DFT (r2SCAN) gives CsCl-type thallium iodide(110) surface (film 5.9 angstroms in thickness) an E_vac − E_CBM of 3.37 eV. When TlI (Cmcm) is measured, the electron affinity is 3 eV.
optB86b-vdW gives an isolated sheet of NbSSe (R3m, No. 160) (4 ML) (remark: doubtful) a work function φ of 6.02 eV.
DFT (PBEsol) gives the (11-20) surface of AuCd (P-6m2) (10.6 Å film) a work function φ of 4.41 eV.
HSE06@PBE gives anatase-type zirconia(001) surface (film 13.5 angstroms in thickness) a calculated VBM–CBM gap of 5.04 eV. In experiments on bulk ZrO2 (phase not stated), the band gap is 5.6 eV.
DFT (PBE) predicts that Zr2V3Zn (R-3m, No. 166) has a DOS within ~0.4 eV of E_F of 1.460 states/eV per atom and a formation energy referenced to the Fd-3m phases of ZrV2 and ZrZn2 of 11.75 meV/atom.
DFT (PBEsol) predicts that the (100) facet of magnesium metasilicate (MgSiO3) (C2/m, No. 12) (film 18.8 angstroms in thickness) has an E_vac − E_CBM of 3.48 eV.
DFT (r2SCAN) predicts that RbYS2(11-20) surface (R-3m, No. 166) (film 8.2 angstroms in thickness) has an E_vac − E_CBM of 1.81 eV.
vdW-DF-cx gives Li2BiNbO6(11-20) surface (R-3, No. 148) (film 5.1 angstroms in thickness) (remark: doubtful: it includes the strain energy of another functional's geometry) an E_surf of 1.02 J m⁻².
DFT (PBE) predicts that Ca2PbO4 (Pbam) has an E_f of -2.16 eV atom⁻¹.
DFT (PBE) gives the (110) facet of argutite (germanium dioxide) (film 12.5 angstroms in thickness) (remark: doubtful: it includes the strain energy of another functional's geometry) an E_surf of 0.80 J m⁻².
DFT (LDA) predicts that an isolated sheet of berndtite (tin disulfide) (P-3m1, No. 164) (1-layer slab) has a valence band maximum below the vacuum level of 6.88 eV. In the lab, SnS2 (P-3m1) shows an ionisation energy of 6.44 eV (single crystal, 300 K, slight surface contamination, possible band bending, XPS).
DFT (PBEsol) predicts that a Si_W^× center (next to 4 Ge and 6 Si) in WGeSi (Cmmm, No. 65) (vs. pure elements, 36 atoms/cell) has a formation energy E_f of 4.06 eV.
rVV10 predicts that an isolated sheet of ordered W0.5Mo0.5Te2 (Cm, No. 8) (1-layer slab) has an E_f of 0.03 eV atom⁻¹.
optB88-vdW predicts that BiTaS4 (Cm, No. 8) (remark: doubtful) has a DOS within ~0.4 eV of E_F of 0.212 states/eV per atom.
vdW-DF-cx gives an isolated sheet of antimony selenide (Sb2Se3) (Pnma, No. 62) (2 ML) a valence band maximum below the vacuum level of 5.02 eV. When Sb2Se3 (orthorhombic, Pbnm setting, Pnma) is measured, the ionisation energy is 5.13 eV ((100) face, XPS valence band edge and secondary electron cut-off).
DFT (PBE) predicts that Sr2HfZrO6 (I4/m, No. 87) has an E_f of -3.36 eV atom⁻¹.